Calculated properties

| compound | space group | system | functional | remark | result | experimental value |
|---|---|---|---|---|---|---|
| ThNiIn | P-62m | (10-10) surface, 18.8 Å thin film | PBEsol | - | N(E) within ~0.2 eV of EF 0.663 states/eV per atom | - |
| SrH2 | Fm-3m | (111) surface, 10.2 Å thin film | PBE | - | film thickness measured between the outermost atomic centers 8.393 Å; minimum interatomic distance 2.508 Å | - |
| delta-TiH2 | Fm-3m | Mn substituting for Ti, 1 in 8 | LDA | - | N(E) within ~0.4 eV of EF 0.431 states/eV per atom; spin polarization P close to the Fermi level -17.55 %; total magnetic moment per cell 2.46 Bohr magnetons; largest atomic spin magnetic moment 2.539 Bohr magnetons | - |
| Fe | Fm-3m | (111) surface, 7.9 Å film | PBEsol | doubtful | E_vac − EF 5.2 eV | Fe (Im-3m): work function 4.81 eV ((111) face) |
| TiMo | Cmmm | (010) surface, 9.2 Å film | PBEsol | - | N(E) within ~0.2 eV of EF 1.116 states/eV per atom | - |
| ZrTiO4 | Pmma | (100) surface, 7.8 Å thin film | PBE | - | electron affinity (EA) 4.1 eV | - |
| Rb4ClF3 | Pm-3m | - | SevenNet-0 (machine-learned potential) | - | mean atomic volume 28 A^3/atom | - |
| HfTiSi2 | Pmc21 | (010) surface, 15.4 Å thin film | PBE | - | specific surface energy 2.4 J/m2 | - |
| MnP-type IrSi | Pnma | (100) surface, 8.3 Å thin film | PBEsol | - | N(E) within ~0.2 eV of EF 0.616 states/eV per atom | - |
| Hf4CN3 | Cmmm | - | PBEsol | doubtful | N(E) within ~0.4 eV of EF 0.245 states/eV per atom | - |
| PdP2 | C2/c | (100) surface, 5.9 Å thin film | r2SCAN | - | mean nearest-neighbour distance 2.223 Å; film thickness measured between the outermost atomic centers 2.982 Å; minimum interatomic distance 2.193 Å | - |
| cubic AlF3 | - | neutral F self-interstitial, 32-atom simulation cell | r2SCAN | - | largest displacement of a host atom 0.029 Å | - |